Simulation summary

Calculations on cubic CsW₂N₆ [Fd3̄m, #227] with optB88-vdW yield a computed bandgap of 0.00 eV.
Measurements on unstrained RuSi (P213) find a band gap of 0.31 eV (activated resistivity). With r2SCAN, we obtain for CsCl-type ruthenium monosilicide [Pm3̄m, #221] (cell parameters taken from RuAl) a computed bandgap of 0.00 eV.
Calculations on rhombohedral BaAl₂PbO₆ [R32, #155] (pressure: 12 GPa) with PBE yield a computed bandgap of 0.00 eV.
Calculations on tetragonal GdFe₄Al₈ [I4/mmm, #139] with PBE+U yield a computed bandgap of 0.00 eV.
With HSE06@PBE, we obtain for orthorhombic SnSi₂O₆ [C222, #21] (+2% axial strain in the [010] direction) a computed bandgap of 5.12 eV.
Calculations on monoclinic ordered Sn₀.₇₅Ge₀.₂₅O [P2₁, #4] ((010) in-plane biaxial strain of -2%) with HSE06@PBE yield a computed bandgap of 2.15 eV.
With PBE+D3(BJ), we obtain for Nb2W2Se7Te [P3m1] a computed bandgap of 0.00 eV.
With rev-vdW-DF2, we obtain for orthorhombic ordered Hf₀.₅Ti₀.₅Ge [Amm2, #38] (shear strain of +4.5% between the [001] and [100] directions) a computed bandgap of 0.00 eV.
Calculations on monoclinic ordered Ba₀.₂₅Ca₀.₇₅O [C2/m, #12] ((010) biaxial strain, ε_∥ = -2.25%, ε_⊥ = 0) with HSE06@PBE yield a computed bandgap of 4.63 eV.
Calculations on rock-salt erbium antimonide ((111) in-plane biaxial strain of -2%) with LDA yield a computed bandgap of 0.00 eV.
As measured, ZnSe0.5Te0.5 (alloy, F-43m) has a band gap of 2.12 eV. Calculations on tetragonal ordered ZnSe₀.₅Te₀.₅ [P4̄m2, #115] with GW (G0W0@PBE) yield a computed bandgap of 1.44 eV.
Experiment gives C (diamond, Fd-3m) a band gap of 5.45 eV (undoped). Calculations on lonsdaleite (C) [P63/mmc] (at 8 GPa) with GW (G0W0@PBEsol) yield a computed bandgap of 4.40 eV.